HgLi₂PbTe₄ (space group I4̄2m)
functional: r²SCANh
ΔHf: -0.5 eV per atom

Ca3Hf5C5O3 (space group P4/nmm)
functional: r2SCAN meta-GGA
computed electronic band gap: 0.0 eV

Ge₂Hf₁₃N₁₂ (space group R3̄m)
functional: r2SCAN meta-GGA
D_calc: 13.01 g cm⁻³
energy relative to competing phases: 49 meV atom⁻¹
cohesion energy: 7.19 eV per atom
total density of states (TDOS) at EF: 0.21 per eV per atom

NaBe2AlO4 (space group R-3m)
functional: r2SCAN meta-GGA
ion-clamped dielectric constant (r²SCAN): 2.86

Na3TaP2 (space group Ibam)
functional: r²SCAN+rVV10
magnetic moment: 0.0 Bohr magnetons per atom

Am₂O₅Sr₂ (space group Cmcm)
functional: r2SCAN meta-GGA
remark: the magnetic order is undecided
maximum magnetic moment on an individual atom: 5.35 μB
spontaneous magnetization: 0.94 T
FM stabilisation energy against the most favourable competing order: 1 meV per magnetic atom

S₂ScTl (space group P6₃/mmc)
functional: HSE06 hybrid DFT
computed electronic band gap: 1.4 eV
observed: band gap 1.51 eV (optical)

O₆SnTa₂ (space group P2₁/m)
functional: r2SCAN meta-GGA
shear modulus μ: 27 GPa
Young's modulus: 68 GPa

HfMgMnO₄ (space group P4₁22)
functional: r²SCAN+U
maximum magnetic moment on an individual atom: 4.09 μB
spontaneous magnetization: 0.00 T
FM stabilisation energy against the most favourable competing order: -9 meV per magnetic atom

N₉Sc₅Zn₆ (space group R3̄m), neutral vacant N site, N-rich conditions
functional: r2SCAN meta-GGA
E_f: 0.4 eV

Mg₅Mn₂O₈ (space group Immm)
functional: r²SCAN+U
ΔHf: -2.7 eV per atom

N₅Ta₄ (space group I4/m), compare: mixture
functional: DFT (PBEsol)
volume calculated with the PBEsol functional: 11.01 Å3/atom
E_form at the PBEsol level: -1.261 eV per atom

Al₄GaPd₄ (space group R3̄m)
functional: r2SCAN meta-GGA
shear modulus μ: 64 GPa
Young's modulus: 168 GPa

Sc8Si4S5 (space group C2/m)
functional: r2SCAN meta-GGA
D_calc: 2.93 g cm⁻³
cohesion energy: 5.28 eV per atom
total density of states (TDOS) at EF: 0.546 per eV per atom

magnesium orthovanadate (space group P4₃32), ion: Cu, by: interstitial, directions: 1
functional: HSE06 (on a learned potential's structures, which DFT didn't relax again where its forces were small, with any size correction from that potential's own relaxations, and in HSE06's lattice)
copper interstitial migration energy along the most favorable pathway (HSE06): 2.33 eV

Ca₃MgN₆Sb₂ (space group C2/m)
functional: r²SCAN+rVV10
volume per atom: 13 Å3/atom

Al₂CsSbTe₂ (space group P4̄m2)
functional: r²SCAN+rVV10
volume per atom: 34 Å3/atom

AsNbO₅ (space group P2₁/c)
functional: r2SCAN meta-GGA
shear modulus μ: 37 GPa
Young's modulus: 88 GPa

HfMo₇N₁₂ (space group Cm), interstitial H atom
functional: r2SCAN meta-GGA
change in total cell magnetisation on addition of one hydrogen atom: 0.00 μB

InN₂Ti₂ (space group P4/nmm)
functional: r2SCAN meta-GGA
D_calc: 5.99 g cm⁻³
cohesion energy: 5.69 eV per atom
total density of states (TDOS) at EF: 0.423 per eV per atom

SrCa(O2)(OH)2 (space group C2/m)
functional: HSE06 hybrid DFT
computed electronic band gap: 4.5 eV

Au₂Hf₃N₆Zr₄ (space group R3̄m), (0001) face, slab: large
functional: r2SCAN meta-GGA
meta-GGA (r2SCAN) adsorption energy for *F: -0.02 eV

Li2GeOSe2 (space group Cmc21)
functional: r2SCAN meta-GGA
ΔHf: -1.3 eV per atom

Ge₂OSSr₆ (space group P2₁/c)
functional: HSEsol
ΔHf: -1.4 eV per atom